Calculated properties

1. orthorhombic cesium peroxide [No. 71], at 2 GPa: HSE06@PBE calculated band gap 3.40 eV
2. monoclinic MoTi₅C₆ [No. 12]: DFT-r2SCAN density of states within about 0.4 eV of the Fermi level 0.272 states/eV per atom
3. TaW2MoP4 [Amm2]: DFT-PBEsol density of states within about 0.2 eV of the Fermi level 0.381 states/eV per atom
4. rhombohedral Nb₅C₂N₃ [No. 166], +1% biaxial strain in the (10-10) plane: DFT-PBE energy relative to the unstrained cell 3.584 meV/atom, mean in-plane stress, positive in tension 5.163 GPa
5. rhombohedral zinc metasilicate [No. 155], -2% uniaxial strain along [0001]: DFT-PBEsol mean transverse strain 0.416 %
6. monoclinic Pt₃RhO₈ [No. 10]: DFT-PBE largest spin moment on one atom 0.313 μB
7. trigonal Al₂SeS [No. 156], +4.5% biaxial strain in the (0001) plane: PBE+D3(BJ) hole mass (harmonic mean over directions) 0.457 m_e, energy relative to the unstrained cell 32.43 meV/atom, mean in-plane stress, positive in tension 4.716 GPa
8. TiVGe2Si2 [C2]: DFT-PBEsol calculated band gap 0.00 eV
9. tetragonal NbSeF₂ [No. 123], on the lattice of NbSF2: SCAN density of states within about 0.2 eV of the Fermi level 0.516 states/eV per atom, mean Fermi velocity 4.752 10⁵ m/s
10. rhombohedral Sn₂NiCu₂Ag₃ [No. 160]: DFT-PBE density of states within about 0.2 eV of the Fermi level 0.364 states/eV per atom
11. tetragonal MoSnInYS₈ [No. 119], at 1.5 GPa: DFT-PBEsol volume 24.1 Å³ per atom
12. trigonal ZnHgSe₂ [No. 156]: DFT-PBEsol lattice constant a 4.145 Å, lattice constant c 6.877 Å, density 6.880 g/cm³, mean distance to the nearest neighbour 2.503 Å, shortest distance from Se to its first shell of neighbours 2.442 Å, longest distance from Se to its first shell of neighbours 2.628 Å
13. orthorhombic BiInNi₂ [No. 31], +4.5% biaxial strain in the (010) plane: revTPSS volume 17.3 Å³ per atom
14. tetragonal barium tritelluride [No. 113]: DFT-PBE (remark: without LO-TO splitting) highest zone-center phonon frequency 149 cm⁻¹
15. cubic barium selenide [No. 225], on the lattice of BaS: DFT-PBE calculated smallest direct gap 1.995 eV [expt.: unstrained BaSe (NaCl type, Fm-3m): smallest direct gap = 3.66 eV (single crystal, 2 K, direct gap at X point)]
16. tetragonal Bi₂VBa [No. 139]: DFT (LDA) net magnetic moment 0.00 μB per atom
17. orthorhombic NbTaO₅ [No. 63]: PBE+U volume 19.2 Å³ per atom
18. tetragonal PZO [No. 99]: RPBE calculated band gap 2.32 eV
19. 4H-silicon carbide, +0.5% biaxial strain in the (0001) plane: GFN1-xTB (tight binding) energy relative to the unstrained cell 0.861 meV/atom, mean in-plane stress, positive in tension 2.420 GPa
20. gamma-titanium aluminide: DFT-PBEsol formation energy -0.41 eV per atom [expt.: formation enthalpy = -72.7 kJ/mol]
21. monoclinic Co₃Li₄OF₈ [No. 8], +2% biaxial strain in the (100) plane: DFT-r2SCAN largest spin moment on one atom 2.626 μB, energy relative to the unstrained cell 4.255 meV/atom, mean in-plane stress, positive in tension 3.557 GPa
22. OsPt2Ni [P4/mmm]: DFT-PBE (remark: doubtful: it includes the strain energy of another functional's geometry) formation energy 0.20 eV per atom
23. Al2NP [P3m1]: DFT-PBEsol (remark: doubtful: the k-mesh, or the interpolation on it, may be too coarse) lowest optical phonon at the zone centre (negative if imaginary) 141.8 cm⁻¹
24. orthorhombic GeSi₁₁ [No. 25]: DFT (LDA) (remark: doubtful) mean electron effective mass 0.26 electron masses